Calculated properties

## Ti3TaC3 (Cmcm, No. 63), -1.6% biaxial strain parallel to (010)
PBEsol+DMFT results
largest lasting moment of a d shell in the paramagnet: 0.067 μB
largest instantaneous moment of a d shell: 1.524 μB
mass enhancement of the quasiparticles: 1.049

## C16H10HgN4S4 (C2, No. 5), -2.4% biaxial strain parallel to (001)
HSE06+D3 results
lattice constant a: 22.66 Å
lattice constant b: 4.958 Å
lattice constant c: 8.137 Å
density: 2.245 g/cm³
mean distance to the nearest neighbour: 1.258 Å
shortest distance from S to its first shell of neighbours: 1.631 Å
observed: C16H10HgN4S4 (C2): a = 23.066, b = 5.003, c = 8.022 Å (single crystal, 105 K, single-crystal diffraction, on the paper's own axes)

## LuTe (P-6m2, No. 187)
OFR2 results
density of states within about 0.2 eV of the Fermi level: 1.006 states/eV per atom
mean Fermi velocity: 3.701 10⁵ m/s

## Pt2NiAl3 (P-4m2, No. 115), at p = 16 GPa
WC results
density of states within about 0.2 eV of the Fermi level: 0.466 states/eV per atom

## Zr3S4Te2 (P-3m1, No. 164)
DFT (LDA) results
density of states within about 0.2 eV of the Fermi level: 0.262 states/eV per atom

## Ge5S6 (R-3m, No. 166)
DFT (LDA) results
density of states within about 0.4 eV of the Fermi level: 0.383 states/eV per atom

## InAl4P4Sb (R3m, No. 160), +2% biaxial strain parallel to (0001)
DFT-HSE06 results
strain normal to the (0001) plane: -0.991 %

## Ca4As2ClI (R3m, No. 160), R3m-ordered, unlike-pair fraction 10%
MACE-MPA-0 (machine-learned potential) results
formation energy: -1.33 eV/atom